We ran HSE06+D3(BJ) on Te2PtS6 [C2/m, No. 12] and found that its computed VBM–CBM gap is 1.09 eV. When PdNO2Cl6 [Cmmm] (at 1.5 GPa) is calculated with PBEsol+SOC, the computed VBM–CBM gap is 0.00 eV. When chalcopyrite copper indium telluride is calculated with TPSSh, the computed VBM–CBM gap is 0.76 eV. In experiments on CuInTe2 (I-42d), the band gap is 0.95 eV. We ran HSE on orthorhombic cesium lead bromide [Pnma, No. 62] ([100] axis strained uniaxially by +2.4%) and found that its computed VBM–CBM gap is 3.77 eV.